| compound | space group | system | functional | remark | result | expt. |
|---|---|---|---|---|---|---|
| cesium yttrium cadmium selenide (CsYCdSe3) | Cmcm | neutral vacant Se site (4-fold site), 36-atom supercell, elemental reference states | WC | doubtful: it includes the strain energy of another functional's geometry | formation energy 2.49 eV | - |
| calcium mercury antimonide (CaHgSb) | P-62m | (10-10) facet, 13.8 Å thick film | PBE+D3 | doubtful | density of states within about 0.2 eV of the Fermi level 0.273 states/eV per atom | - |
| PrNi2B2C | I4/mmm | (100) surface, 7.2 Å film | GGA-PBEsol | - | density of states within about 0.2 eV of the Fermi level 1.506 states/eV per atom; spin polarisation near the Fermi level 72.76 %; largest spin moment on one atom 2.079 μB | - |
| beta-InSe | P63/mmc | sheet, 2 layers | HSE06@PBE | - | calculated smallest direct gap 1.717 eV | InSe (P63/mmc): band gap 1.34 eV (as the energy of the lowest free exciton, at 17 K, by optical absorption, on a single crystal) |
| Pd-Ni compound PdNi | R-3m | - | DFT-LDA | - | density of states within about 0.4 eV of the Fermi level 1.463 states/eV per atom; spin polarisation near the Fermi level -58.46 %; largest spin moment on one atom 0.816 μB | - |
| Zn2Zr4NiPdIn2 | Amm2 | - | SCAN | doubtful: it includes the strain energy of another functional's geometry | energy of mixing from ZnZr2NiIn and ZnZr2PdIn in the Cmmm structure 2.495 meV/atom | - |
| Fe-Co compound Fe3Co | Cmmm | (0 1 0) facet, 8.1 Å thick film | GGA-PBEsol | - | magnetic moment 2.41 μB/atom | - |
| alpha-TiO | C2/m | (100) surface, 12.3 Å film | r2SCAN meta-GGA | doubtful: it includes the strain energy of another functional's geometry | surface energy 2.47 J/m2 | - |